With r²SCANh, we obtain for Ba3Mo2O7 in I4/mmm a volume of 15 Å^3/atom.

Calculations on NaPt$_{3}$Ga$_{2}$ in No. 191 with r2SCAN meta-GGA yield a volume of 18 Å^3/atom.

When BaNi3V2O8(OH)2 (C2/m) is measured, the volume is 11.60 Å³/atom (293 K, diffraction). With r²SCAN+U, we obtain for BaNi$_{3}$V$_{2}$O$_{8}$(OH)$_{2}$ in No. 166 a volume of 12 Å^3/atom.

With r2SCAN meta-GGA, we obtain for Sm$_{2}$PdGa$_{3}$ in No. 8 a volume of 21 Å^3/atom.

With r2SCAN meta-GGA, we obtain for ScCoB4 in Pbam a volume of 9 Å^3/atom.

Calculations on MgAl$_{2}$SiN$_{4}$ in No. 31 with r²SCAN+rVV10 yield a volume of 10 Å^3/atom.

When BaZnCl4 (Pbcn) is measured, the volume is 28.37 Å³/atom (diffraction). With r²SCAN+rVV10, we obtain for BaZnCl$_{4}$ in No. 88 a volume of 27 Å^3/atom.

With vdW-DF-cx, we obtain for Hg$_{8}$In in No. 139 a volume of 25 Å^3/atom.

Calculations on orthorhombic Cu$_{8}$SiS$_{6}$ with r2SCAN meta-GGA yield a volume of 15 Å^3/atom.

Calculations on Cd4ZnSe5 in I-4 with r2SCAN meta-GGA yield a volume of 27 Å^3/atom.

With r2SCAN meta-GGA, we obtain for Ba2PdGa7 in P4mm a volume of 22 Å^3/atom.

When Sr6Fe(CN2)2N3 (P21212) is measured, the volume is 17.62 Å³/atom (295 K, diffraction). Calculations on Sr$_{6}$Fe(CN$_{2}$)$_{2}$N$_{3}$ in No. 18 with r2SCAN meta-GGA yield a volume of 18 Å^3/atom.

Calculations on Hf2Al in I4/mcm with r2SCAN meta-GGA yield a volume of 20 Å^3/atom.

Calculations on Sn$_{3}$Se$_{4}$ in No. 166 with optB86b-vdW yield a volume of 27 Å^3/atom.

Calculations on Cd$_{3}$Ti$_{2}$O$_{7}$ in No. 36 with r2SCAN meta-GGA yield a volume of 12 Å^3/atom.

Calculations on YSc3O6 in P21/m with r²SCAN+rVV10 yield a volume of 11 Å^3/atom.

With r2SCAN meta-GGA, we obtain for Lu2MgTe4 in Fd-3m a volume of 34 Å^3/atom.

Calculations on Ca$_{6}$MoO$_{8}$ in No. 225 with r2SCAN meta-GGA yield a volume of 14 Å^3/atom.

With r2SCAN meta-GGA, we obtain for Sc$_{3}$Ge$_{7}$ in No. 65 a volume of 18 Å^3/atom.

Calculations on Pr2ZnSb4 in P-4m2 with r2SCAN meta-GGA yield a volume of 28 Å^3/atom.

With r²SCAN+rVV10, we obtain for ZnBe$_{2}$S$_{3}$ in No. 43 a volume of 16 Å^3/atom.

In the lab, SrIn2P2 (P63/mmc) shows a volume of 25.86 Å³/atom (90 K, diffraction). With r²SCANh, we obtain for SrIn$_{2}$P$_{2}$ in No. 194 a volume of 26 Å^3/atom.

With r2SCAN meta-GGA, we obtain for Mg2MnPd6 in Pnma a volume of 15 Å^3/atom.

In experiments on Ti2O(PO4)2 (P-1), the volume is 14.88 Å³/atom (diffraction). Calculations on Ti$_{2}$O(PO$_{4}$)$_{2}$ in No. 12 with r2SCAN meta-GGA yield a volume of 11 Å^3/atom.

Calculations on CoZn3 in I4/mmm with r2SCAN meta-GGA yield a volume of 13 Å^3/atom.

Calculations on TaV$_{2}$C in No. 12 with r2SCAN meta-GGA yield a volume of 13 Å^3/atom.

Calculations on chalcopyrite BeSiAs2 in I-42d with HSEsol yield a volume of 19 Å^3/atom.

With r2SCAN meta-GGA, we obtain for BaRh$_{6}$B$_{4}$ in No. 191 a volume of 14 Å^3/atom.

Calculations on LaCF in No. 12 with r2SCAN meta-GGA yield a volume of 17 Å^3/atom.

With r²SCAN+rVV10, we obtain for Th2Cu2Sn in P4/mbm a volume of 22 Å^3/atom.

Measurements on CaTe3O8 (C2/c) find a volume of 13.37 Å³/atom (diffraction). Calculations on carlfriesite (CaTe$_{3}$O$_{8}$) with HSE06 hybrid DFT yield a volume of 14 Å^3/atom.

Calculations on SmGd3Al4O12 in Pm with r2SCAN meta-GGA yield a volume of 10 Å^3/atom.